| crystal | space group | case | functional | remark | result | measured |
|---|---|---|---|---|---|---|
| MnFeBr4 | - | freestanding sheet, +4% uniaxial strain in its plane, at right angles to a shortest lattice vector | RPBE | - | total DOS at the Fermi energy 0.839 states/eV per atom; spin polarisation in the vicinity of the Fermi level -100 %; highest spin magnetic moment among all atomic sites 4.366 μ_B | - |
| hexagonal IrPd3 | P-6m2, #187 | - | DFT-PBEsol | - | total DOS at the Fermi energy 1.752 states/eV per atom | - |
| orthorhombic TiV | Cmmm, #65 | on the lattice of TiNb | r²SCAN+D3(BJ) | - | total DOS at the Fermi energy 1.363 states/eV per atom; mean carrier speed at the Fermi energy 2.922 10⁵ m/s; spin polarisation in the vicinity of the Fermi level -49.37 %; highest spin magnetic moment among all atomic sites 1.482 μ_B | - |
| orthorhombic PtPdGeSi | Pmn2_1, #31 | - | DFT-PBEsol | - | total DOS at the Fermi energy 0.287 states/eV per atom | - |
| trigonal WVS2Te2 | P3m1, #156 | +1.5% biaxial strain in the (0001) plane | PBE+D3(BJ) | - | total DOS at the Fermi energy 0.320 states/eV per atom; spin polarisation in the vicinity of the Fermi level -60.56 %; highest spin magnetic moment among all atomic sites 0.652 μ_B; energy relative to the unstrained structure 5.225 meV/atom; average of the two in-plane principal stresses (tension taken as positive) 2.844 GPa | - |
| trigonal WSeTe | P3m1, #156 | at 2 GPa | DFT (LDA) | - | total DOS at the Fermi energy 0.308 states/eV per atom; mean carrier speed at the Fermi energy 3.603 10⁵ m/s | - |
| cubic MgAg2In | Fm-3m, #225 | - | DFT (LDA) | - | total DOS at the Fermi energy 0.198 states/eV per atom; mean carrier speed at the Fermi energy 14.27 10⁵ m/s | - |
| orthorhombic Hf3Ti3PtAl2 | Amm2, #38 | - | RPBE | - | total DOS at the Fermi energy 0.959 states/eV per atom | - |
| face-centered cubic platinum | - | +1.2% biaxial strain in the (111) plane | LAK | - | total DOS at the Fermi energy 1.957 states/eV per atom; mean carrier speed at the Fermi energy 3.932 10⁵ m/s; energy relative to the unstrained structure 1.729 meV/atom; average of the two in-plane principal stresses (tension taken as positive) 1.690 GPa | - |
| InGaAsSb | R3m | +2% biaxial strain in the (10-10) plane | DFT-PBE | - | total DOS at the Fermi energy 0.105 states/eV per atom | - |
| orthorhombic WCu | Cmme, #67 | on the lattice of WAg | DFT-PBEsol | - | total DOS at the Fermi energy 0.496 states/eV per atom; mean carrier speed at the Fermi energy 4.831 10⁵ m/s | - |
| Mn6AuGaC2 | P4/mmm | -0.5% biaxial strain in the (100) plane | PW91 | - | total DOS at the Fermi energy 0.612 states/eV per atom; spin polarisation in the vicinity of the Fermi level -45.23 %; highest spin magnetic moment among all atomic sites 3.023 μ_B | - |
| Ti4GaAl3 | Pmmm | +1% biaxial strain in the (010) plane | DFT (LDA) | - | total DOS at the Fermi energy 0.861 states/eV per atom | - |
| W2NbS4Se2 | Cm | - | DFT-PBE | - | total DOS at the Fermi energy 0.364 states/eV per atom | - |
| orthorhombic AuHgPb8 | C222, #21 | on the lattice of AuHgSn8 | DFT (r2SCAN) | doubtful | total DOS at the Fermi energy 0.309 states/eV per atom | - |
| monoclinic RuNiGe2 | P2_1, #4 | +1.5% biaxial strain in the (010) plane | AM05 | - | total DOS at the Fermi energy 0.159 states/eV per atom | - |
| HfZr2CN2 | P3m1 | at 8 GPa | DFT-PBE | - | total DOS at the Fermi energy 0.306 states/eV per atom | - |
| cubic SiTi | Fm-3m, #225 | - | DFT-PBE | - | total DOS at the Fermi energy 0.280 states/eV per atom; mean carrier speed at the Fermi energy 3.229 10⁵ m/s | - |
| trigonal ZrSiCSn | P3m1, #156 | - | DFT-PBE | - | total DOS at the Fermi energy 0.575 states/eV per atom | - |
| C15 TiCo2 | Fd-3m, #227 | - | WC | - | total DOS at the Fermi energy 1.434 states/eV per atom | - |
| rhombohedral CSi3 | R3m, #160 | - | DFT (LDA) | - | total DOS at the Fermi energy 0.206 states/eV per atom; mean carrier speed at the Fermi energy 8.049 10⁵ m/s | - |
| orthorhombic RuNbO4 | Cmmm, #65 | - | DFT-PBEsol | - | total DOS at the Fermi energy 0.690 states/eV per atom; spin polarisation in the vicinity of the Fermi level -16.30 % | - |
| orthorhombic ordered ZrSi0.5Ge0.5 | Pmmm, #47 | - | DFT-PBEsol | - | total DOS at the Fermi energy 0.406 states/eV per atom | - |
| hexagonal GdCu5 | P6/mmm, #191 | +1% biaxial strain in the (0001) plane | DFT-PBE | - | total DOS at the Fermi energy 0.646 states/eV per atom; spin polarisation in the vicinity of the Fermi level 7.95 % | - |
| face-centered cubic cobalt metal | - | spins ferromagnetic | DFT (LDA) | - | total DOS at the Fermi energy 1.149 states/eV per atom; mean carrier speed at the Fermi energy 3.807 10⁵ m/s; spin polarisation in the vicinity of the Fermi level -73.75 %; highest spin magnetic moment among all atomic sites 1.608 μ_B | Co (cubic close-packed (fcc), nanocrystalline, Fm-3m): ordered moment = 1.8 μB (film, 21.6 nm, for Co, 300 K, SQUID magnetometry) |
| trigonal VWC2 | P3m1, #156 | on the lattice of TaWC2 | DFT (r2SCAN) | - | total DOS at the Fermi energy 0.687 states/eV per atom; mean carrier speed at the Fermi energy 3.158 10⁵ m/s | - |
| Y2MnCoPb2 | P-4m2 | - | DFT-PBEsol | - | total DOS at the Fermi energy 0.748 states/eV per atom; spin polarisation in the vicinity of the Fermi level 30.45 %; highest spin magnetic moment among all atomic sites 3.348 μ_B | - |
| trigonal ordered GaP0.5Sb0.5 | P3m1, #156 | - | WC | - | total DOS at the Fermi energy 0.069 states/eV per atom | - |
| rhombohedral Zr3N | R-3c, #167 | -2.25% biaxial strain in the (0001) plane, other dimensions held | DFT (r2SCAN) | - | total DOS at the Fermi energy 0.770 states/eV per atom; energy relative to the unstrained structure 20.11 meV/atom; average of the two in-plane principal stresses (tension taken as positive) -8.175 GPa | - |
| orthorhombic TiSiTe2 | Pmm2, #25 | - | DFT (r2SCAN) | - | total DOS at the Fermi energy 0.392 states/eV per atom | - |
| ReSSe | - | freestanding sheet | DFT-PBEsol | - | total DOS at the Fermi energy 0.520 states/eV per atom; average in-plane Young's modulus of the sheet 125.7 N/m | - |
| TaNbC2 | P3m1 | on the lattice of TaNbN2 | DFT-PBEsol | - | total DOS at the Fermi energy 0.632 states/eV per atom; mean carrier speed at the Fermi energy 4.136 10⁵ m/s | - |